Simulation summary

According to HSE06, MnPt$_{2}$Al (space group Cmmm, no. 65) (remark: not the ground state) has a compression modulus of 182 GPa.
According to PET-OMat-S (machine-learned potential), Sc$_{2}$OsNi (space group P4/mmm, no. 123) has a compression modulus of 125 GPa.
At the SevenNet-0 (machine-learned potential) level, Sr5Bi2OSe (space group P4/mmm) shows a compression modulus of 36 GPa.
At the PBEsol level, ordered Ba$_{0.5}$Sr$_{0.5}$Cd (space group R3m, no. 160) (fixed BaSrZn$_{2}$ cell) shows a compression modulus of 30 GPa.
Experiment gives C6Cl6 (P21/c) a bulk modulus of 8.4 GPa (experimental value quoted from Vaidya and Kennedy 1971). According to r2SCAN+D3(BJ), hexachlorobenzene (C$_{6}$Cl$_{6}$) has a compression modulus of 11 GPa.
According to PBEsol, Ni$_{4}$Au$_{3}$In$_{3}$ (space group P2/m, no. 10) has a compression modulus of 134 GPa.
At the PET-OMat-S (machine-learned potential) level, Sc$_{2}$Ni$_{2}$Zn (space group Immm, no. 71) shows a compression modulus of 104 GPa.
At the SevenNet-l3i5 (machine-learned potential) level, Al$_{5}$Sb$_{3}$Se$_{3}$ (space group Pmm2, no. 25) shows a compression modulus of 32 GPa.
According to WC, ordered GaP$_{0.25}$As$_{0.75}$ (space group Amm2, no. 38) has a compression modulus of 75 GPa.
According to r2SCAN, YTlSe2 (space group R-3m) (on the lattice of ScTlSe2) has a compression modulus of 65 GPa.
Measurements on ZnCl2 (distorted CdI2 type) find a bulk modulus of 45 GPa (high-pressure form). According to optB88-vdW, ZnCl$_{2}$ (space group R$\bar{3}$m, no. 166) has a compression modulus of 27 GPa.
According to PET-OMat-S (machine-learned potential), HfZrSbAs (space group P-3m1) has a compression modulus of 109 GPa.
According to MACE-MPA-0 (machine-learned potential), Sc$_{4}$SnTe$_{3}$ (space group Pm$\bar{3}$m, no. 221) has a compression modulus of 58 GPa.
At the SevenNet-0 (machine-learned potential) level, KB$_{2}$AsO$_{6}$ (space group R$\bar{3}$, no. 148) (fixed KB$_{2}$SbO$_{6}$ cell) shows a compression modulus of 39 GPa.
According to MACE-MPA-0 (machine-learned potential), MoPd$_{4}$ (space group R$\bar{3}$m, no. 166) has a compression modulus of 172 GPa.
According to PBEsol, TiTaIrNi$_{5}$ (space group Pmm2, no. 25) has a compression modulus of 243 GPa.